ScZrS (space group P4/nmm, no. 129) / HSE / density of states within about 0.2 eV of the Fermi level 0.453 states/eV per atom
KNO2 (space group Cm) / DD-RSH-CAM / calculated band gap 8.49 eV
Ag3SbO4 (space group P-43n, no. 218) / AM05 / volume 15.2 Å³/atom
GaAl3AsSb3 (space group R3m), -1.5% uniaxial strain along [1-100] / AM05 / calculated band gap 0.17 eV
SrMg6Y (space group P4/mmm, no. 123), same cell size and shape as CaMg6Y / r²SCAN / phonon-limited resistivity at 300 K 18.9 μΩ cm
Sr3Ag2Mg2P4 (space group P-3m1, no. 164), biaxially strained by +2% in the (10-10) plane, cell otherwise fixed / PET-OMAD-S (machine-learned potential) / lowest optical phonon at the zone centre (negative if imaginary) 51.24 cm⁻¹
RuCu5 (space group Cmmm, no. 65) / OFR2 / density of states within about 0.2 eV of the Fermi level 0.826 states/eV per atom
Ga3NPSb (space group P3m1, no. 156), under an applied pressure of 8 GPa / mBEEF / volume 18.1 Å³/atom
AsNbO4 (space group I41/a) / GGA-PBEsol / energy of formation -1.88 eV/atom
ordered Ba0.75Sr0.25PtNi (space group Pmm2, no. 25) / GGA-PBEsol / bulk modulus 105 GPa
Pb6CdS7 (space group I4/mmm, no. 139) / LC-ωPBE / calculated smallest direct gap 5.622 eV
Ta2Ru (space group P4/mmm, no. 123) / SevenNet-l3i5 (machine-learned potential) (remark: without LO-TO splitting) / top optical phonon 168 cm-1
ordered Cd0.75Hg0.25Te (space group R3m, no. 160), uniaxial strain ∥ [1-100]: +0.75% / Stillinger-Weber (force field) / volume 34.0 Å³/atom
N2SeS2O2 (space group C2/c), at 1 GPa / r²SCAN+D3(BJ) / calculated band gap 1.57 eV
VAu (space group P4/mmm, no. 123) / r²SCAN / density of states within about 0.4 eV of the Fermi level 1.149 states/eV per atom / highest zone-centre vibration of the computed cell 230.6 cm⁻¹
SrZn2O3 (space group Immm, no. 71), under biaxial strain of -1.5% in the (001) plane / GGA-PBEsol / lattice constant a 3.251 Å / lattice constant b 4.192 Å / lattice constant c 10.54 Å / density 6.158 g/cm³ / mean distance to the nearest neighbour 2.104 Å / shortest distance from Sr to its first shell of neighbours 2.626 Å
Ti2RhN (space group R-3m, no. 166) / PET-OMat-S (machine-learned potential) / volume 12.5 Å³/atom
Hf5Cd (space group P4/mmm, no. 123) / r²SCAN+SOC / volume 22.0 Å³/atom
ordered MgSe0.5Te0.5 (space group P4/mmm, no. 123) / HSE / calculated smallest direct gap 1.654 eV
Co2NiAl3 (space group C2/m, no. 12), under biaxial strain of -3% in the (001) plane / HSE / density of states within about 0.2 eV of the Fermi level 0.221 states/eV per atom / energy relative to the unstrained cell 20.00 meV/atom / mean in-plane stress, positive in tension -9.477 GPa
6H-zinc sulfide, under an applied pressure of 4.5 GPa / SCAN+rVV10 (remark: doubtful: the cell isn't fully relaxed) / volume 18.3 Å³/atom; vs experimental value: ZnS (4-layer polytype, P63mc) at ambient pressure: volume 19.81 Å³/atom (diffraction)
AcAg2BS4 (space group I222, no. 23) / r²SCAN (remark: without LO-TO splitting) / top optical phonon 616 cm-1
PbNb2O6 (space group C2/m), -3% biaxial strain in the (001) plane / HSE / volume 14.4 Å³/atom; vs experimental value: unstrained PbNb2O6 (R3m): volume 13.62 Å³/atom (diffraction)
GeAs2S4 (space group R-3m) / rVV10 / hole mass (harmonic mean over directions) 0.450 m_e / shear modulus (Hill average) 26.64 GPa / Young's modulus (Hill average) 66.74 GPa / elastic constant C11 108.0 GPa / elastic constant C12 39.94 GPa